LDA gives trigonal C3 Cr1 Si1 Ta1 (No. 156) a net magnetic moment of 0.28 μB per atom. r2SCAN+rVV10 predicts that AlB2-type manganese diboride ([0001]–[112̄0] shear strain: +1.12%) has a net magnetic moment of 0.00 μB per atom. As measured, unstrained MnB2 (AlB2 type, P6/mmm) has a saturation moment per atom of 0.0833 μB (bulk magnetic measurements). r2SCAN gives ilmenite NiTiO3 (R-3) (+4.5% uniaxial strain along [1-100], other dimensions held) (remark: not the ground state) a net magnetic moment of 0.40 μB per atom. Measurements on unstrained NiTiO3 (R-3) find a saturation moment per atom of 0.446 μB (in a saturating field, 1.5 K, pulsed-field magnetisation). r2SCAN predicts that Heusler FeCo2Ge (Fm-3m) (+0.8% uniaxial strain along [111]) has a net magnetic moment of 1.50 μB per atom. In experiments on unstrained FeCo2Ge (full-Heusler, Fm-3m), the saturation moment per atom is 1.385 μB. HSE06 predicts that orthorhombic Cl8 Cu1 Pd1 Sr2 (No. 69) (remark: not the ground state; doubtful: two programs disagree under PBEsol) has a net magnetic moment of 0.08 μB per atom. r2SCAN predicts that L12 TiCo₃ (-0.75% (001) biaxial strain) (remark: doubtful) has a net magnetic moment of 0.69 μB per atom. r2SCAN0 gives rhombohedral Gd1 K1 Te2 (No. 166) a net magnetic moment of 1.75 μB per atom. WC gives Co2Pt3Cu (P4/mmm) a net magnetic moment of 0.80 μB per atom. PBEsol gives tetragonal gadolinium oxide chloride (GdOCl) (No. 129) a net magnetic moment of 2.33 μB per atom. r2SCAN gives Ti2Au4Ni2B (I4/mmm) a net magnetic moment of 0.42 μB per atom. HLE17 predicts that Fe2PtPd (P4/mmm) has a net magnetic moment of 1.71 μB per atom. PBEsol predicts that tetragonal Co1 Pt4 (No. 87) has a net magnetic moment of 0.55 μB per atom. LDA gives tetragonal Li1 Mg2 Ni1 (No. 123) (in the Mg₂PdNi lattice) a net magnetic moment of 0.00 μB per atom. LDA+U gives triclinic Cs3 Cu1 F6 (No. 2) a net magnetic moment of 0.20 μB per atom. r2SCAN+SOC gives orthorhombic Al1 In1 Mn1 (No. 74) (remark: not the ground state) a net magnetic moment of 0.96 μB per atom. r2SCAN gives tetragonal As2 Cr3 O2 Sr2 (No. 119) (pressure: 8 GPa) a net magnetic moment of 0.34 μB per atom. LDA gives rhombohedral Au1 Ca2 Co3 (No. 166) (+1% (101̄0) biaxial strain) a net magnetic moment of 0.63 μB per atom. WC gives orthorhombic B2 Fe1 Ti1 (No. 38) a net magnetic moment of 0.42 μB per atom. PBEsol+U predicts that monoclinic Ni2 O7 P1 Ta1 (No. 8) (remark: not the ground state) has a net magnetic moment of 0.36 μB per atom. PBEsol gives Fe2Si (P-3m1) (+1% biaxial strain in the (0001) plane) a net magnetic moment of 0.67 μB per atom. CAM-B3LYP predicts that trigonal O6 Pb1 Ru1 Te1 (No. 149) (pressure: 10 GPa) has a net magnetic moment of 0.22 μB per atom. r2SCAN gives hexagonal Au2 Mg1 Si2 Ti1 (No. 187) a net magnetic moment of 0.05 μB per atom. r2SCAN+rVV10 predicts that orthorhombic Ca3 Fe2 O5 (No. 71) has a net magnetic moment of 0.70 μB per atom. r2SCAN predicts that cesium sodium iron chloride double perovskite ([001]–[110] shear strain: +1.5%) has a net magnetic moment of 0.50 μB per atom. MS0 gives orthorhombic Au5 Cr1 (No. 47) a net magnetic moment of 0.00 μB per atom. LDA predicts that half-Heusler MnCoTe (+1.5% strain applied along the [111] axis) has a net magnetic moment of 1.33 μB per atom. vdW-DF-cx gives monoclinic Mg2 N4 Ta1 V1 (No. 10) (in the Mg₂TiTaN₄ lattice) a net magnetic moment of 0.18 μB per atom. TASK predicts that L12 FePd₃ has a net magnetic moment of 1.12 μB per atom. Measurements on it find a saturation moment per atom of 0.975 μB (Cu3Au type (L1_2)). PBEsol+U predicts that tetragonal Fr2 I5 Mo1 O1 (No. 107) (remark: not the ground state) has a net magnetic moment of 0.11 μB per atom. HSE06 gives rhombohedral Hf1 Mn1 O3 (No. 148) (in the MnPtO₃ lattice) a net magnetic moment of 0.00 μB per atom. r2SCAN gives tetragonal Fe1 Ta5 (No. 123) (+1.2% (100) biaxial strain) a net magnetic moment of 0.10 μB per atom. r2SCAN predicts that C38-type manganese aluminum germanide (-1% strain applied along the [001] axis) has a net magnetic moment of 0.78 μB per atom. Experiment gives unstrained MnAlGe (Cu2Sb type, P4/nmm) a saturation moment per atom of 0.567 μB.